r2SCAN+rVV10 run on Cs2CuFeBr6 (I4/mmm) finished: volume = 28.8 Å³ per atom
vdW-DF-cx run on MgAl2H8 (P1), no spin finished: volume = 9.9 Å³ per atom
r²SCAN run on monoclinic Li2ZrO3 (C2/c) finished: volume = 10.1 Å³ per atom
r²SCAN run on La3Au3Sb4 (I-43d) finished: volume = 26.6 Å³ per atom
r2SCAN+U run on LiAlMo4O8 (F-43m) finished: volume = 10.7 Å³ per atom
r²SCAN run on KBF4 (I-4) finished: volume = 13.2 Å³ per atom [lab value: KBF4 (Pnma): volume 13.97 Å³/atom (diffraction)]
r²SCAN run on LaAgOSe (P4/nmm) finished: volume = 20.1 Å³ per atom
r2SCAN+D3 run on α-NaOH (Cmcm) finished: volume = 10.1 Å³ per atom [lab value: NaOH (P21/m): volume 10.98 Å³/atom (diffraction)]
r²SCAN run on FePO4 (P2) finished: volume = 24.7 Å³ per atom [lab value: FePO4 (P3121): volume 13.66 Å³/atom (293 K, diffraction)]
r²SCAN run on UAu2Bi2 (P-3m1) finished: volume = 28.4 Å³ per atom
r2SCAN+U run on Ba6Co5NbO17 (P-42m) finished: volume = 13.6 Å³ per atom
r²SCAN run on RbGaMo2O8 (P-3) finished: volume = 16.6 Å³ per atom
r²SCAN run on B7O9Cl3 (R3) finished: volume = 27.2 Å³ per atom
PBE run on Hf3B2N2 (R-3m) finished: volume = 11.0 Å³ per atom
r²SCAN run on Ti2CN (I41/amd), no spin finished: volume = 9.8 Å³ per atom
r2SCAN+rVV10 run on Fe(OH)3 (R-3) finished: volume = 7.6 Å³ per atom
r²SCAN run on YPO4 (Cmcm) finished: volume = 12.1 Å³ per atom [lab value: YPO4 (I41/amd): volume 11.94 Å³/atom (diffraction)]
r²SCAN run on PbTiMoO6 (P312) finished: volume = 13.6 Å³ per atom
HSE06 run on BePO3F (P31c) finished: volume = 17.0 Å³ per atom
PBE run on LiHB2O4 (Pc) finished: volume = 7.4 Å³ per atom
r²SCAN run on Ca2CoAlO5 (C2) finished: volume = 11.5 Å³ per atom
r2SCAN+U run on NdMnO3 (Pnma) finished: volume = 12.1 Å³ per atom [lab value: volume 11.67 Å³/atom (323 K, diffraction)]
r2SCAN+rVV10 run on MoTcCl7 (C2/m) finished: volume = 23.2 Å³ per atom
HSE06 run on MnZn2As2 (Pmmn) finished: volume = 20.9 Å³ per atom
r²SCAN run on LiPt4Ga2 (P42/mnm) finished: volume = 16.7 Å³ per atom
r²SCAN run on SrAuSn2 (Cmcm) finished: volume = 27.6 Å³ per atom
r²SCAN run on CsNiO2 (C2/c) finished: volume = 22.0 Å³ per atom
r2SCAN+U run on Sr2CoTcO6 (P-1) finished: volume = 12.2 Å³ per atom
r2SCAN+rVV10 run on HfBCl (P-3m1) finished: volume = 15.1 Å³ per atom
r2SCAN+rVV10 run on Cu2CdI4 (I-42m) finished: volume = 32.0 Å³ per atom
r²SCAN run on LiIn2F7 (Aem2) finished: volume = 15.3 Å³ per atom
r2SCAN+U run on Cd3FeO5 (P1) finished: volume = 13.7 Å³ per atom